Calculated properties

| Compound | Symmetry | System | observed | Functional | Remark | Average electron effective mass [m_0] |
|---|---|---|---|---|---|---|
| CsRbZnFeH<sub>6</sub> | P3m1 | - | - | GGA-PBEsol | doubtful | 1.05 |
| ZrTeFI | P1 | - | - | LDA | - | 0.49 |
| ordered In<sub>0.5</sub>Ga<sub>0.25</sub>Al<sub>0.25</sub>N | Imm2 | +1% biaxial strain in the (001) plane | - | r²SCAN | - | 0.15 |
| zirconium trisulphide (ZrS<sub>3</sub>) | P2<sub>1</sub>/m | -2.25% uniaxial strain along [001], other dimensions held | - | r²SCAN+D3(BJ) | doubtful: the result may have an error that comes from the set-up or the analysis | 0.82 |
| CuAu-ordered copper indium disulfide | - | - | CuInS2 (I-42d): electron mass = 0.16 m_e | MGGAC | - | 0.14 |
| sodium tetraselenophosphate (Na<sub>3</sub>PSe<sub>4</sub>) | Pmn2<sub>1</sub> | - | - | GGA-PBEsol | - | 0.38 |
| CdNi<sub>2</sub>Br<sub>6</sub> | P-31m | - | - | SCAN | doubtful | 1.95 |
| ordered Ga<sub>0.25</sub>Al<sub>0.75</sub>P<sub>0.75</sub>As<sub>0.25</sub> | R3m | - | - | LDA | - | 0.33 |
| Sr2Y2O5 | P4/mmm | - | - | r²SCAN | - | 0.40 |
| CS<sub>14</sub> | R-3m | - | - | LDA | - | 0.44 |
| ScGaWO<sub>6</sub> | P-31c | - | - | HSE | doubtful | 0.98 |
| C<sub>3</sub>F<sub>3</sub>BrN<sub>2</sub>S<sub>3</sub> | P2<sub>1</sub>/m | - | - | r²SCAN+D3(BJ) | - | 3.53 |
| beta-zinc pyrovanadate | C2/m | +3.6% shear strain between [010] and [100] | - | optB88-vdW | doubtful: the cells may differ in a second way, such as a distortion that only some of them made, so their differences needn't come from the stated change | 1.50 |
| Cs<sub>4</sub>BiPO<sub>5</sub> | Cm | - | - | GGA-PBEsol | - | 1.00 |
| CH<sub>4</sub>N<sub>2</sub>Se | P-42<sub>1</sub>m | +1% biaxial strain in the (001) plane | - | LDA | doubtful: the result may have an error that comes from the set-up or the analysis | 1.79 |
| GeTiO<sub>3</sub> | P4mm | at 4 GPa | - | HSE | - | 0.38 |
| wurtzite cadmium(II) sulfide | P6<sub>3</sub>mc | +1% biaxial strain in the (10-10) plane | unstrained CdS (wurtzite, P63mc): electron mass = 0.21 m_e (300 K) | rSCAN | - | 0.14 |
| RbH<sub>2</sub>I | Pmmn | - | - | r²SCAN+D3(BJ) | doubtful: it relaxed to a cell whose proportions differ from the given one's by over 8% | 1.04 |
| HfO2 | Pa-3 | on the lattice of PtO2 | - | M06-SX | - | 0.55 |
| RbTl<sub>2</sub>TaSe<sub>4</sub> | I-42m | - | - | rVV10 | - | 1.03 |
| C22H32Te4 | P-1 | - | - | PBEsol+D3(BJ) | - | 2.36 |
| C<sub>16</sub>H<sub>8</sub>F<sub>2</sub>N<sub>2</sub>S<sub>2</sub> | P2<sub>1</sub>/c | - | - | rVV10 | - | 2.19 |
| Pb4CdSe3Te2 | R-3m | - | - | r²SCAN+rVV10 | - | 0.19 |
| La2MoO6 | I-42m | - | - | PBEsol+SOC | doubtful | 1.99 |
| KLiCrO4 | I-4 | +1% biaxial strain in the (001) plane | - | HSE | - | 3.78 |
| Mg2TaN3 | C2/c | +1.5% uniaxial strain along [010], other dimensions held | - | GGA-PBEsol | - | 0.58 |
| perovskite cadmium titanium oxide | Pnma | +1.6% uniaxial strain along [001] | - | mBJ | - | 1.10 |
| ordered Mg<sub>0.5</sub>Zn<sub>0.5</sub>O | P3m1 | +3% uniaxial strain along [11-20], other dimensions held | - | GGA-PBEsol | - | 0.24 |
| cesium nickel trifluoride (CsNiF<sub>3</sub>) | Pm-3m | - | - | r²SCAN | not the ground state; doubtful | 1.86 |
| ScGe<sub>3</sub>O<sub>6</sub>H<sub>3</sub> | R3m | at 1.5 GPa | - | r²SCAN | - | 0.80 |
| Au<sub>2</sub>SiO<sub>3</sub> | P2<sub>1</sub>/m | - | - | LDA | - | 1.05 |
| Hg3Mg5S7Se | P3m1 | +2% biaxial strain in the (0001) plane, other dimensions held | - | rSCAN | - | 0.18 |